First-principles data

GGA-PBEsol run on NbVFe2 (No. 123), neutral vanadium vacancy defect (Va_V), supercell of 32 atoms (remark: doubtful: it relaxed to a cell whose proportions differ from the given one's by over 8%) finished: density of states within about 0.4 eV of the Fermi level = 1.110 states/eV per atom, spin polarisation near the Fermi level = -9.12 %, net spin moment of the cell = 4.284 μB, largest spin moment on one atom = 0.355 μB
GGA-PBEsol run on AgLiCdSiSe3S (No. 1) finished: mean electron effective mass = 0.18 electron masses
DFT-LDA run on CrSeI (No. 11), 2D sheet, N = 2 layers (remark: doubtful) finished: mean electron effective mass = 0.46 electron masses
SevenNet-l3i5 (machine-learned potential) run on Ba4GeTeI2 (No. 10) finished: bulk modulus = 20 GPa
GGA-PBEsol run on CoNiTe4 (No. 12) finished: volume = 21.7 Å³ per atom
r²SCAN run on Ti4Ni2P3 (No. 38), zirconium-on-titanium substitution (Zr_Ti) (site 1 of 3), 1 out of 16 finished: density of states within about 0.4 eV of the Fermi level = 0.535 states/eV per atom
HSE run on BaRhZn2 (11-20) (No. 160), 8.7 Å slab finished: density of states within about 0.2 eV of the Fermi level = 0.383 states/eV per atom
r²SCAN run on AuAl (No. 187), indium-on-aluminum substitution (In_Al), 8.33% In-doped finished: lattice constant a = 3.941 Å, lattice constant c = 2.815 Å, mean distance from the doped site to its 8 nearest neighbours = 2.813 Å, change in volume per atom = 1.655 %
r²SCAN run on Nb5CoRu5Pt (Imm2) finished: volume = 15.3 Å³ per atom
r2SCAN+D3(BJ)-ATM run on alpha-Cu3V2O8 (P-1) finished: largest spin moment on one atom = 0.687 μB
HSE run on PbVO3Cl (Pnma), neutral Pb interstitial, 48-atom cell (remark: doubtful) finished: computed widest gap near the Fermi level = 2.361 eV [experiment: undoped PbVO3Cl (Pnma): band gap 2.25 eV (powder, diffuse reflectance)]
mBEEF run on Mg2Ag2In (No. 127) (remark: doubtful) finished: density of states within about 0.2 eV of the Fermi level = 0.222 states/eV per atom
HSE run on La2TaN3O (Immm), (100) surface, 9.9 Å film finished: surface energy = 1.33 J/m²
r²SCAN run on RhPt2ZnO6 (Cmmm), N substituting for O (4-fold site), 1 in 18 finished: density of states within about 0.4 eV of the Fermi level = 0.194 states/eV per atom, spin polarisation near the Fermi level = -47.17 %, net spin moment of the cell = 2.4 μB, largest spin moment on one atom = 0.574 μB
PBEsol+DMFT run on Sc2Fe3Cu (10-10) (No. 194), 8.3 Å slab finished: largest lasting moment of a d shell in the paramagnet = 2.067 μB, largest instantaneous moment of a d shell = 2.441 μB
MACE-MPA-0+D3(BJ) (machine-learned potential) run on YBiO2I2 (No. 99), 2D sheet, layer count 1 finished: cleavage energy = 0.31 J/m²
GGA-PBEsol run on ordered YAgZr0.5Ti0.5S4 (No. 12) finished: volume = 21.9 Å³ per atom
SG4 run on SrLa2Sn2 (No. 127) finished: density of states within about 0.2 eV of the Fermi level = 0.746 states/eV per atom
r²SCAN run on copper germanium telluride (No. 9) finished: density of states within about 0.4 eV of the Fermi level = 0.196 states/eV per atom
r2SCAN+D3(BJ) run on NbTeI3 (P2/c) (remark: doubtful) finished: mean electron effective mass = 1.02 electron masses
SCAN+rVV10 run on CaScB4 (11-20) (No. 191), 9.5 Å slab finished: density of states within about 0.2 eV of the Fermi level = 0.220 states/eV per atom
HSE run on K3LaF6 (C2/m), (010) surface, 10.0 Å film finished: computed smallest direct gap = 7.077 eV
HSE run on Ga2SSe2 (Cm), neutral S vacancy, 30-atom cell (remark: doubtful) finished: computed widest gap near the Fermi level = 0.693 eV
GGA-PBEsol run on Cd4ZnSe5 (R3m), (11-20) surface, 8.5 Å film finished: electron affinity = 4.29 eV